DFT results

Task: estimate the GGA-PBE result for Pt substituting for Co (site 1 of 2) in NbCo3 (P4/mmm) (under -2% of biaxial strain in the (001) plane, 8.33% Pt).
Answer: lattice parameter a 3.557 Å, length of lattice vector c 3.788 Å, ⟨d⟩ from the doped site to its 12 NNs 2.615 Å and ΔV_atom/V_atom 2.389 %

Q: What does GGA-PBE give for TiW (Cmmm)?
A: The lattice parameter a is 3.171 Å, the cell parameter along the b axis is 4.555 Å, the length of lattice vector c is 4.473 Å, the crystal density is 11.91 g/cm3, the average nearest-neighbor distance is 2.742 Å and the closest atom–atom distance is 2.742 Å.

Q: What does GGA-PBEsol give for the (010) surface of CoNiSi2 (Pmn21) (15.4 Å film)?
A: The calculated band gap is 0.00 eV.

Task: estimate the rVV10 result for a sheet of silver nitrite (AgNO2) (Imm2) (3 layers).
Answer: E_vac − E_VBM 6.58 eV

Experimentally, InSe (R3m) has an optical gap of 2.84 eV (nanostructure, 1 layer, 300 K, Photoluminescence).
Task: estimate the PBE+D3(BJ) result for a sheet of monoclinic indium monoselenide (3 layers).
Answer: calculated band gap 1.35 eV

In experiments on NbPS (Immm), the volume is 16.08 Å³/atom (diffraction).
Q: What does GGA-PBEsol give for NbPS (C2/m)?
A: The atomic volume is 15.8 Å³/atom.

Q: What does GGA-PBE give for As substituting for C (site 4 of 5) in GeSi4C5 (Cm) (1 in 15)?
A: The lattice parameter a is 10.55 Å, the cell parameter along the b axis is 3.179 Å, the length of lattice vector c is 7.772 Å, the ⟨d⟩ from the doped site to its 4 NNs is 2.253 Å and the ΔV_atom/V_atom is 4.857 %.

Q: What does PET-OMat-S+D3(BJ) (machine-learned potential) give for Te-site Sb (Sb_Te) in Se3TeW2 (P3m1) (1 in 4)?
A: The substitutional energy is 0.72 eV.

Q: What does PET-OMAD-S (machine-learned potential) give for NbMo5 (Cmmm)?
A: The atomic volume is 15.7 Å³/atom.

Q: What does DFT-LDA give for MoN2W (P3m1) (remark: doubtful: it includes the strain energy of another functional's geometry)?
A: The formation energy from the elements is -0.76 eV/atom.

Task: estimate the GGA-PBE result for the Cd2MgSeTe2 (11-20) surface (P3m1) (6.8 Å film).
Answer: CBM depth below vacuum 3.88 eV

Task: estimate the GGA-PBEsol result for Fe-site Ru (Ru_Fe) (site 2 of 2) in Fe2Ta (P63/mmc) (12.5% Ru) (remark: doubtful).
Answer: average DOS within approximately ±0.4 eV of the Fermi level 1.261 states/eV per atom, electron spin polarization in an energy window around E_F -2.26 %, net spin magnetization integrated over the cell 2.012 Bohr magnetons and maximum site-projected spin moment 0.785 Bohr magnetons

Task: estimate the PBE+U result for FeLa2O6Sc (R-3) (remark: not the ground state).
Answer: magnetization M 0.50 Bohr magnetons per atom

Q: What does r2SCAN meta-GGA give for Ti-site vanadium in Mg3O7Ti2 (Cmc21) (25% V)?
A: The calculated width of the largest electronic gap close to E_F is 1.339 eV and the calculated energy gap between occupied and unoccupied states is 0.741 eV.

Task: estimate the PBE+D3 result for the (11-20) surface of In2PSb (P3m1) (6.7 Å film) (remark: doubtful: it includes the strain energy of another functional's geometry).
Answer: surface formation energy 0.50 J/m²

Task: estimate the GGA-PBE result for a neutral Ge vacancy (V_Ge) (next to 3 Ge and 1 Sn) in Ge3Sn (P63mc) (32-atom cell).
Answer: average outward displacement of the defect's nearest neighbors -0.080 Å and maximum atomic displacement in the host lattice 0.700 Å